Al$_{3}$NP$_{2}$ (Imm2), at 10 GPa by r2SCAN → volume 15.3 Å³ per atom
Rb$_{2}$TlTaSe$_{4}$ (I$\bar{4}$2m) by LDA → volume 30.9 Å³ per atom
Hf$_{2}$CN (Pnnm) by HSE06 → volume 12.1 Å³ per atom
Ni$_{2}$Ge (P6$_{3}$/mmc) by optPBE-vdW → volume 12.1 Å³ per atom
RbTaOI2Br2 (C2) by LDA → volume 28.5 Å³ per atom
V$_{2}$CrFe (Fm$\bar{3}$m) by revTPSS → volume 11.6 Å³ per atom
monoclinic AsFCl2 (No. 8), 1.5 GPa by LDA → volume 20.4 Å³ per atom
SrHOI (P63mc), -3% biaxial strain in the (0001) plane by PBEsol → volume 20.9 Å³ per atom
La$_{3}$AuGa$_{2}$ (P4/mmm) by PBEsol → volume 25.5 Å³ per atom
Sn$_{2}$Ge$_{3}$SeTe$_{4}$ (R3m), -2.4% biaxial strain in the (11-20) plane by rev-vdW-DF2 → volume 28.7 Å³ per atom
CaO$_{2}$ (Immm), at 2.5 GPa by r²SCAN-L → volume 12.5 Å³ per atom
Ba3HfSn2O9 (P-3m1) by LDA+U → volume 13.7 Å³ per atom
Hf$_{2}$ZnN (C2/m) by PET-OMat-S (machine-learned potential) → volume 15.6 Å³ per atom
Mg$_{2}$Hg$_{3}$Zn$_{3}$Te$_{8}$ (P3m1) by PBEsol → volume 31.7 Å³ per atom
PtAlGe (F$\bar{4}$3m) by OFR2 → volume 17.2 Å³ per atom
MgHg$_{3}$S$_{2}$Te$_{2}$ (Pm) by r2SCAN → volume 29.9 Å³ per atom
Al$_{4}$P$_{2}$AsSb (R3m), +3% biaxial strain in the (0001) plane by PBEsol → volume 24.1 Å³ per atom
rock-salt ScS, +2.4% uniaxial strain along [110] by r2SCAN → volume 17.8 Å³ per atom; vs expt.: unstrained ScS (Fm-3m): volume 17.23 Å³/atom (diffraction)
SrNiAuZn (R3m) by r2SCAN → volume 21.5 Å³ per atom
ZrWSi (P-62m) by r2SCAN → volume 16.7 Å³ per atom
Cs$_{3}$K$_{2}$AgSb$_{2}$ (R$\bar{3}$m), -1.5% biaxial strain in the (0001) plane by PBEsol → volume 39.0 Å³ per atom
Sc$_{2}$AgIn (Fm$\bar{3}$m) by HSE06 → volume 21.4 Å³ per atom
FePtNi$_{2}$B$_{2}$ (Fmm2) by r2SCAN → volume 9.8 Å³ per atom
CoNi$_{5}$Al$_{2}$ (I4/mmm) by r2SCAN → volume 11.1 Å³ per atom